First-principles data

Na3CuBr4 (space group P-43m) by DFT-r2SCAN (remark: doubtful) => hole mass (harmonic mean over directions) 4.802 m_e
MoSe₄W (space group Pmma) by r2SCAN+rVV10 => hole mass (harmonic mean over directions) 0.914 m_e
ilmenite-type potassium metaantimonate by DFT-PBE (remark: doubtful) => hole mass (harmonic mean over directions) 4.180 m_e
cubic spinel zinc indate, -1% uniaxial strain along [111] by DFT (LDA) (remark: doubtful) => hole mass (harmonic mean over directions) 1.635 m_e
MgO₈W₂Zn (space group P2) by PBE+U (remark: doubtful) => hole mass (harmonic mean over directions) 2.276 m_e
KLaO₆Ti₂ (space group P4/mmm), on the lattice of KLaHf2O6 by DFT-r2SCAN (remark: doubtful) => hole mass (harmonic mean over directions) 1.561 m_e
LaScB2Te6 (space group R-3) by DFT-r2SCAN => hole mass (harmonic mean over directions) 0.400 m_e
MnO2 (space group P42nm) by DFT-r2SCAN => hole mass (harmonic mean over directions) 1.724 m_e, largest spin moment on one atom 2.386 μB [measured: MnO2 (P42/mnm): ordered moment 2.34 μB (for Mn)]
Br₃I₃K₂Sn (space group Fmm2) by DFT-r2SCAN (remark: doubtful) => hole mass (harmonic mean over directions) 0.862 m_e
KLaO₆Zr₂ (space group P4/mmm), at 2.5 GPa by DFT-PBEsol (remark: doubtful) => hole mass (harmonic mean over directions) 1.610 m_e
H2ZrTeO6 (space group R-3), at 8 GPa by DFT-r2SCAN (remark: doubtful) => hole mass (harmonic mean over directions) 1.095 m_e
BiKO₆Zr₂ (space group C2/m) by DFT-PBE => hole mass (harmonic mean over directions) 0.718 m_e, shear modulus (Hill average) 33.27 GPa, Young's modulus (Hill average) 87.11 GPa
Cu₂PbS₄Zr (space group Pm) by DFT-PBEsol (remark: doubtful: the gap is so narrow that the bands may be inverted) => hole mass (harmonic mean over directions) 0.600 m_e
CuLaSTe (space group P2₁/c), +0.75% biaxial strain in the (010) plane by DFT-r2SCAN => hole mass (harmonic mean over directions) 0.405 m_e, energy relative to the unstrained cell 0.810 meV/atom, mean in-plane stress, positive in tension 0.800 GPa
Sn4ZrSe10 (space group P-3m1), on the lattice of Sn4GeSe10 by PBE+D3(BJ) (remark: doubtful: the gap is so narrow that the bands may be inverted) => hole mass (harmonic mean over directions) 0.442 m_e
GaInO₃ (space group P6₃/mmc), -0.8% biaxial strain in the (0001) plane by DFT-r2SCAN => hole mass (harmonic mean over directions) 1.633 m_e, energy relative to the unstrained cell 1.554 meV/atom, mean in-plane stress, positive in tension -2.743 GPa
GeLi₈O₆ (space group R3̄), -0.8% biaxial strain in the (0001) plane by DFT-PBEsol (remark: doubtful) => hole mass (harmonic mean over directions) 2.323 m_e
MoO₆W (space group Pm), +2.4% biaxial strain in the (001) plane by rev-vdW-DF2 (remark: doubtful) => hole mass (harmonic mean over directions) 1.930 m_e
S₆Sn₂Zr, 2D sheet by DFT (LDA) => hole mass (harmonic mean over directions) 0.323 m_e
Bi₄GeSnTe₈, 2D sheet by GLLB-SC => hole mass (harmonic mean over directions) 0.575 m_e
Ga7AlN8 (space group Cm), -1.5% uniaxial strain along [010], other dimensions held by DFT (LDA) => hole mass (harmonic mean over directions) 0.462 m_e
O₈SiSn₃ (space group R3̄), +1% uniaxial strain along [11-20] by mBJ (remark: doubtful) => hole mass (harmonic mean over directions) 2.391 m_e
CdMnSeTe (space group R3m) by PBE+U (remark: not the ground state) => hole mass (harmonic mean over directions) 0.188 m_e, largest spin moment on one atom 4.583 μB
Ga₂InLuO₆ (space group R3) by DFT-PBEsol (remark: doubtful) => hole mass (harmonic mean over directions) 2.586 m_e
Ba₂Li₂Mg₂O₅ (space group P3̄m1) by DFT-PBE (remark: doubtful) => hole mass (harmonic mean over directions) 1.022 m_e
Ge₂SSe (space group P2₁/m), +1.5% uniaxial strain along [010], other dimensions held by DFT (LDA) => hole mass (harmonic mean over directions) 0.377 m_e, energy relative to the unstrained cell 1.288 meV/atom, uniaxial stress, positive in tension 1.650 GPa
GaIn₃Te₄ (space group P3m1), -3% biaxial strain in the (0001) plane, other dimensions held by PBE+D3 => hole mass (harmonic mean over directions) 0.133 m_e, energy relative to the unstrained cell 14.32 meV/atom, mean in-plane stress, positive in tension -2.324 GPa
C₄HfSi₃ (space group P3m1), at 10 GPa by DFT-r2SCAN => hole mass (harmonic mean over directions) 2.356 m_e
Sb8Se6Te5S, sheet, +1% biaxial strain in its plane by DFT-PBE => hole mass (harmonic mean over directions) 0.254 m_e
WMo3S8 (space group Pmm2), -2.4% biaxial strain in the (010) plane by optB88-vdW => hole mass (harmonic mean over directions) 0.807 m_e
YInAlGaO6 (space group R3), -0.5% biaxial strain in the (0001) plane by DFT-PBEsol => hole mass (harmonic mean over directions) 2.307 m_e, energy relative to the unstrained cell 0.720 meV/atom, mean in-plane stress, positive in tension -2.137 GPa
HfO₉Sr₃Ti₂ (space group P4/mmm) by DFT-PBE (remark: doubtful) => hole mass (harmonic mean over directions) 1.443 m_e